Crystal; Symmetry; Method; Remark; Result; experiment
monoclinic AlI5Te2Y2; C2/m; r²SCAN0; -; magnetization M 0.00 μ_B/atom; -
trigonal CdNb6S8; P-3; r2SCAN; -; magnetization M 0.00 μ_B/atom; -
orthorhombic SZn; Pnma; r²SCAN+D4; -; mean atomic volume 20.6 Å³/atom; SZn (10-layer polytype, P63mc): volume = 19.76 Å³/atom (diffraction)
tetragonal Bi3O9Sm8; I-4m2; r²SCAN+rVV10; 4f moments left out; magnetization M 0.00 μ_B/atom; -